{"compound": "HfSnPtS6", "system": "substitutional bismuth on the platinum site (BiPt) in a sheet, sublattice concentration 1/4", "method": "PBEsol", "calculated widest DOS gap near the Fermi level E_F [eV]": 1.027, "calculated HOMO-LUMO gap [eV]": 0.000}
{"compound": "Cd3S2Te", "space_group": "Cm", "method": "HISS+SOC", "calculated widest DOS gap near the Fermi level E_F [eV]": 1.786, "calculated HOMO-LUMO gap [eV]": 1.786}
{"compound": "monoclinic In2Ga3AlAs6", "space_group": "P2", "method": "HSE06", "calculated widest DOS gap near the Fermi level E_F [eV]": 1.109, "calculated HOMO-LUMO gap [eV]": 1.109}
{"compound": "rhombohedral InGaP2", "space_group": "R-3m", "method": "B3PW91", "calculated widest DOS gap near the Fermi level E_F [eV]": 1.039, "calculated HOMO-LUMO gap [eV]": 1.039, "experiment": "Ga0.5In0.5P (alloy, F-43m): band gap = 1.9 eV (298 K, direct, random alloy (disordered Ga/In))"}
{"compound": "chalcopyrite ZnSnP2", "method": "HSE06", "calculated widest DOS gap near the Fermi level E_F [eV]": 1.703, "calculated HOMO-LUMO gap [eV]": 1.703, "experiment": "band gap = 1.45 eV (chalcopyrite)"}
{"compound": "zinc-blende ZnO", "system": "substitutional germanium on the zinc site (GeZn), sublattice concentration 1/16", "method": "PBEsol", "calculated widest DOS gap near the Fermi level E_F [eV]": 0.317, "calculated HOMO-LUMO gap [eV]": 0.117, "experiment": "undoped ZnO (zinc blende, F-43m): band gap = 3.27 eV"}
{"compound": "rhombohedral Na4AgI5", "space_group": "R-3m", "system": "neutral iodine-site vacancy (VI) (site 2 of 3), supercell of 30 atoms", "method": "PBEsol", "remark": "doubtful: the moment doesn't fit the electron count, so bands are partly filled on this k-mesh", "calculated widest DOS gap near the Fermi level E_F [eV]": 1.677, "calculated HOMO-LUMO gap [eV]": 0.000}
{"compound": "trigonal GaAl2N3", "space_group": "P31m", "method": "HSE06", "calculated widest DOS gap near the Fermi level E_F [eV]": 4.774, "calculated HOMO-LUMO gap [eV]": 4.774, "experiment": "GaAl2N3 (alloy, P63mc): band gap = 4.87 eV (film, optical transmittance and reflectance)"}
{"compound": "monoclinic TaNbO5", "space_group": "C2", "system": "neutral niobium-site vacancy (VNb), supercell of 28 atoms", "method": "GW (G0W0@r2SCAN)", "calculated widest DOS gap near the Fermi level E_F [eV]": 3.717, "calculated HOMO-LUMO gap [eV]": 3.717}
{"compound": "α-BiFeO3", "system": "substitutional cobalt on the iron site (CoFe), sublattice concentration 1/6", "method": "B3LYP", "remark": "doubtful", "calculated widest DOS gap near the Fermi level E_F [eV]": 2.369, "calculated HOMO-LUMO gap [eV]": 2.369}
{"compound": "tetragonal ZnAl2GeN4", "space_group": "I-42m", "system": "substitutional boron on the germanium site (BGe), sublattice concentration 1/5", "method": "r2SCANh", "calculated widest DOS gap near the Fermi level E_F [eV]": 3.670, "calculated HOMO-LUMO gap [eV]": 0.000, "total spin moment per cell [μB]": 1, "highest spin moment of any atom [μB]": 0.130}
{"compound": "CaI2", "system": "substitutional selenium on the iodine site (SeI) in a sheet, sublattice concentration 1/24", "method": "r2SCAN", "calculated widest DOS gap near the Fermi level E_F [eV]": 3.263, "calculated HOMO-LUMO gap [eV]": 1.009}
{"compound": "trigonal Ga15Al9Se12PS11", "space_group": "P31m", "method": "M06-SX", "calculated widest DOS gap near the Fermi level E_F [eV]": 0.784, "calculated HOMO-LUMO gap [eV]": 0.152, "highest spin moment of any atom [μB]": 0.181}
{"compound": "Cs2CuBrCl6", "space_group": "I4/mmm", "system": "I substituting for Br, 1 in 4", "method": "PBEsol", "calculated widest DOS gap near the Fermi level E_F [eV]": 0.844}
{"compound": "HgZn5SeTe5", "space_group": "Cm", "method": "r2SCAN+D3(BJ)", "calculated widest DOS gap near the Fermi level E_F [eV]": 1.058, "calculated HOMO-LUMO gap [eV]": 1.058}
{"compound": "ilmenite CdSnO3", "space_group": "R-3", "system": "substitutional tellurium on the tin site (TeSn), sublattice concentration 1/8", "method": "DD-r2SCANH", "calculated widest DOS gap near the Fermi level E_F [eV]": 2.356, "calculated HOMO-LUMO gap [eV]": 2.356, "experiment": "undoped CdSnO3 (ilmenite, R-3): band gap = 3.07 eV"}